Calculated properties

SnSiO₄ (Cmmm, No. 65), (010)-plane biaxial strain: +1% / PBEsol / static dielectric constant κ: 13.3
B2 cesium hydride / PBE / static dielectric constant κ: 18.0
tetragonal LaOCl (P4/nmm) / PBEsol / static dielectric constant κ: 15.6 [expt.: LaOCl (P4/nmm): static permittivity 10.8 (nanostructure, along c)]
GaBP₂ (R3m, No. 160) / PBE (remark: doubtful) / static dielectric constant κ: 11.5
VCoSi (F-43m, No. 216), (001)-plane biaxial strain: -1% / PBEsol (remark: doubtful) / static dielectric constant κ: 42.0
MgCd2Te3 (P3m1) / PBEsol (remark: doubtful) / static dielectric constant κ: 10.4
ZrGeSi₄N₈ (Pm, No. 6) / PBEsol / static dielectric constant κ: 10.4
wurtzite cadmium sulphide (P6₃mc, No. 186) / LDA (remark: doubtful) / static dielectric constant κ: 9.6 [expt.: static permittivity 8.7 (300 K)]
magnesium metagermanate (MgGeO₃) (R32, No. 155) / PBEsol / static dielectric constant κ: 11.4 [expt.: MgGeO3 (Pbca): static permittivity 6.8 (polycrystal, microwave dielectric measurement)]
trigonal antimony triiodide / PBE+D3(BJ) / static dielectric constant κ: 16.1 [expt.: static permittivity 9.1 (293 K, at 375 MHz)]
CuP2 (P21/c), +2.4% uniaxial strain along [010] / r2SCAN (remark: doubtful) / static dielectric constant κ: 15.1
Al₂SeS (P-6m2, No. 187), 1 GPa / PBE+D3(BJ) / static dielectric constant κ: 8.6
spinel zinc indate / PBEsol (remark: doubtful) / static dielectric constant κ: 11.1
NaCl-type lithium bromide, under +3.6% shear between [001] and [110] / r2SCAN / static dielectric constant κ: 14.4 [expt.: unstrained LiBr (Fm-3m): static permittivity 13.23 (290 K)]
rubidium bromide (RbBr) (P6₃/mmc, No. 194) / PBE / static dielectric constant κ: 4.1 [expt.: RbBr (NaCl structure, Fm-3m): static permittivity 4.87 (300 K, 500 Hz to 20 MHz)]
potassium arsenite (KAsO₂) (Pbcm, No. 57), (100)-plane biaxial strain: -1% / PBEsol / static dielectric constant κ: 7.2
ZrSiC₂ (R3m, No. 160), +0.8% uniaxial strain parallel to [0001] / PBEsol (remark: doubtful) / static dielectric constant κ: 21.0
BSb (F-43m) / r²SCAN+D3(BJ)-ATM / static dielectric constant κ: 11.3
GeSiO₄ (Cmmm, No. 65), +0.5% uniaxial strain parallel to [100] / PBE / static dielectric constant κ: 13.6
O1-NiO2 (P-3m1), +1% biaxial strain in the (0001) plane, other dimensions held / PBE+D3(BJ) (remark: doubtful) / static dielectric constant κ: 16.1
Janus SnSSe / PBE+D3(BJ) (remark: doubtful) / static dielectric constant κ: 18.3
Sc₂AlGaN₄ (Cm, No. 8) / PBEsol / static dielectric constant κ: 50.9
Ga2Al3As5 (I-4m2), -0.8% biaxial strain in the (001) plane / PBE (remark: doubtful) / static dielectric constant κ: 13.4
half-Heusler lithium zinc phosphide, (001)-plane biaxial strain: +1% / PBEsol / static dielectric constant κ: 15.6 [expt.: unstrained LiZnP (zincblende, F-43m): static permittivity 9.6]